Task: estimate the r²SCAN+D3(BJ) result for monoclinic AlLaCl6 [C2].
Answer: V/N 27.7 A^3/atom

Task: estimate the r²SCAN result for Fe11Si [Cmmm].
Answer: V/N 11.5 A^3/atom

Q: What does r²SCAN+D3(BJ) give for monoclinic GaTe?
A: The V/N is 30.4 A^3/atom.
When it is measured, the volume is 29.94 Å³/atom (diffraction).

Q: What does rVV10 give for orthorhombic ReVTi2S8 [Imm2]?
A: The volumetric mass density is 4.361 g/cm3, the mean distance to the closest neighbouring atom is 2.413 Å, the a-axis length is 3.257 Å, the b-axis lattice constant is 24.35 Å, the unit-cell parameter c is 5.659 Å and the average nearest-neighbor distance at the 6-coordinate Ti site is 2.432 Å.

Task: estimate the r²SCAN result for tetragonal AlCuAg2Se4 [I-4].
Answer: V/N 23.7 A^3/atom

Task: estimate the LDA result for Nb6Pt7 [R-3m].
Answer: density of electronic states g(E) within roughly 0.4 eV on either side of the Fermi level 0.884 states/eV per atom

Task: estimate the WC result for cubic Cr3Ge [Fm-3m] (remark: doubtful).
Answer: formation energy from the elements 0.03 eV/atom

Task: estimate the SevenNet-0 (machine-learned potential) result for TiCo7 [Fm-3m] (-0.75% biaxial strain in the (001) plane).
Answer: V/N 11.2 A^3/atom

Q: What does r²SCAN give for cubic SnK2I6?
A: The volumetric mass density is 4.053 g/cm3, the mean distance to the closest neighbouring atom is 3.146 Å, the a-axis length is 11.62 Å and the I-site bond distance averaged over the first neighbor shell is 2.871 Å.

Task: estimate the r²SCAN result for triclinic HgPb3Te4 [P1].
Answer: V/N 34.8 A^3/atom

Task: estimate the GGA-PBEsol result for trigonal WNbCr2N4 [P3m1] (ε_biax = +0.8% in the (0001) plane).
Answer: V/N 11.1 A^3/atom

Task: estimate the r²SCAN+D3(BJ) result for orthorhombic PbH3BrClF [Pnma] (at a pressure of 1 GPa).
Answer: distance from hydrogen to the furthest atom in its first coordination sphere 1.739 Å and volume strain εV -11.82 %

Q: What does r²SCAN give for Ag2Al [Cmmm] (-1% uniaxial strain along [010])?
A: The distance from aluminum to the furthest atom in its first coordination sphere is 2.961 Å and the mean ε_trans is 0.373 %.

Q: What does DD-RSH-CAM give for orthorhombic SnSe [Pnma] (shear strain of +3.6% between the [100] and [010] directions)?
A: The computed minimum direct band gap is 1.228 eV and the optical transition energy (median) is 3.217 eV.
When unstrained SnSe (Pnma) is measured, the smallest direct gap is 1.3 eV.

Q: What does RPA@r²SCAN give for tetragonal AlAuV2 [I4/mmm]?
A: The formation energy from the elements is -0.28 eV/atom.

Q: What does GGA-PBEsol give for rhombohedral BiCuRb5P [R3m]?
A: The formation energy from the elements is -0.24 eV/atom.

Task: estimate the GGA-PBEsol result for B1 ZrN.
Answer: V/N 11.8 A^3/atom
Experimentally, it has a volume of 11.99 Å³/atom (diffraction).

Task: estimate the HSE result for tetragonal NiCa2N2 [I4/mmm] (shear strain of +1.2% between the [001] and [110] directions).
Answer: mean distance to the closest neighbouring atom 2.032 Å, shortest Ca–neighbor distance in the first coordination shell 2.460 Å and distance from calcium to the furthest atom in its first coordination sphere 2.527 Å

Q: What does optB86b-vdW give for SrScAg2Ga2 [P-3m1] (+1.5% uniaxial strain along [0001])?
A: The computed bandgap energy is 0.00 eV.

Q: What does GGA-PBEsol give for rhombohedral AsInS2 [R3m] (remark: doubtful)?
A: The static dielectric constant ε0 is 153.2.

Q: What does GGA-PBEsol give for orthorhombic Co4Ir2WMo [Amm2]?
A: The formation energy from the elements is -0.18 eV/atom.

Q: What does PET-OMAD-S (machine-learned potential) give for tetragonal Ga4InLiSe8 [P-42m]?
A: The V/N is 24.6 A^3/atom.

Task: estimate the HSE result for hexagonal Tl2CaAs2 [P63/mmc].
Answer: density of electronic states g(E) within roughly 0.2 eV on either side of the Fermi level 0.040 states/eV per atom

Task: estimate the r²SCAN result for In3AlP3As [P3m1] (-2.25% biaxial strain in the (0001) plane, other dimensions held).
Answer: computed minimum direct band gap 1.153 eV

Q: What does GGA-PBEsol give for BeCd6Te7 [R3]?
A: The computed bandgap energy is 0.97 eV.

Q: What does LDA give for cubic ZnPtVLi [F-43m]?
A: The isotropic shear modulus μ (Hill approximation) is 74.77 GPa, the Young's modulus (Voigt–Reuss–Hill average) is 195.5 GPa, the elastic stiffness constant C11 is 214.5 GPa, the elastic stiffness constant C12 is 147.0 GPa, the elastic stiffness constant C44 is 126.3 GPa and the isotropic Poisson ratio (VRH) is 0.308.

Q: What does GGA-PBEsol give for tetragonal LiCoBa2N [P4/mmm]?
A: The lowest Γ-point phonon frequency excluding acoustic modes (imaginary reported as negative) is 20.69 1/cm.

Task: estimate the HSE result for monoclinic Al3SiCP2N [Pm].
Answer: computed minimum direct band gap 1.444 eV

Q: What does r²SCAN give for bct Sn [I4/mmm]?
A: The Debye temperature (elastic) is 101.6 K.
Measurements on Sn (white, I41/amd) find a Debye temperature of 195 K.

Task: estimate the vdW-DF-cx result for tetragonal Ru2ScKO6 [P4/mmm] (at a pressure of 3 GPa).
Answer: density of electronic states g(E) within roughly 0.2 eV on either side of the Fermi level 0.608 states/eV per atom

Q: What does PBEsol+SOC give for EuPtAl2 [R3m]?
A: The net spin moment is 1.74 μ_B/atom.

Q: What does r²SCAN+rVV10 give for tetragonal AlRu2Ti3 [P4/mmm]?
A: The density of electronic states g(E) within roughly 0.2 eV on either side of the Fermi level is 0.635 states/eV per atom.